DFT results

## InGe2Te3 (space group Immm)
PET-OMat-S (machine-learned potential) results
cell volume per atom: 28.5 Å^3/atom

## DyRu2Pb2 (space group I4/mmm)
PET-OMat-S (machine-learned potential) results
cell volume per atom: 23.1 Å^3/atom

## BaSrYTaO6 (space group I-4)
PET-OMAD-S (machine-learned potential) results
cell volume per atom: 14.4 Å^3/atom

## Hg2GeSe4 (space group I-42m)
PBEsol results
cell volume per atom: 27.7 Å^3/atom
measured: Hg2GeSe4 (I-4): volume 25.93 Å³/atom (diffraction)

## Nb8Mo6FeNi (space group Fmmm), at 9 GPa
r²SCAN results
cell volume per atom: 15.5 Å^3/atom

## SnZnSeTe (space group P2_1/m)
rev-vdW-DF2 results
cell volume per atom: 27.7 Å^3/atom

## Mg3NiO4 (space group Cmmm)
PBEsol results
cell volume per atom: 9.2 Å^3/atom

## BaSi7P10 (space group P1), +1.6% biaxial strain in the (001) plane
r²SCAN results
cell volume per atom: 21.1 Å^3/atom

## BaPtIrGe2 (space group I-4m2)
r²SCAN results
cell volume per atom: 22.0 Å^3/atom

## Ir4Ni2Pd3 (space group Immm)
PBEsol results
cell volume per atom: 13.5 Å^3/atom

## Pb2TiO4 (space group I4/mmm), at 3 GPa
HSE06 results
cell volume per atom: 13.7 Å^3/atom

## Ru4FeAl3 (space group P4/mmm), -1.5% uniaxial strain along [001]
PBEsol results
cell volume per atom: 12.9 Å^3/atom

## Mn6Al2O (space group P-3m1)
PBEsol results
cell volume per atom: 11.1 Å^3/atom

## Sc3NiGa2Al3 (space group P-62m)
PBEsol results
cell volume per atom: 16.7 Å^3/atom

## Sr2BiSbO2S3 (space group P1)
r²SCAN results
cell volume per atom: 22.4 Å^3/atom

## famatinite (Cu3SbS4)
PBEsol results
cell volume per atom: 19.0 Å^3/atom
measured: volume 19.55 Å³/atom (diffraction)

## Mn3Ga (space group Pmm2), at 4 GPa
PBEsol results
remark: doubtful
cell volume per atom: 11.4 Å^3/atom

## Ga2Al2NAs3 (space group P3m1)
PET-OMat-S (machine-learned potential) results
cell volume per atom: 20.2 Å^3/atom

## Co7Sn (space group Fm-3m)
MACE-MPA-0 (machine-learned potential) results
cell volume per atom: 12.0 Å^3/atom

## Ta3CrAl2C2 (space group P3m1), +2% biaxial strain in the (0001) plane
LDA results
cell volume per atom: 13.5 Å^3/atom

## Cd4Hg2SeSTe4 (space group C222), -0.5% biaxial strain in the (001) plane
PBEsol results
cell volume per atom: 31.5 Å^3/atom

## Ta3Ru2 (space group R-3m)
r²SCAN results
cell volume per atom: 16.8 Å^3/atom

## AgSn (space group P63/mmc)
PBEsol results
cell volume per atom: 22.4 Å^3/atom

## Fe4Co2PtNi3 (space group Amm2), at 3 GPa
r²SCAN results
cell volume per atom: 11.5 Å^3/atom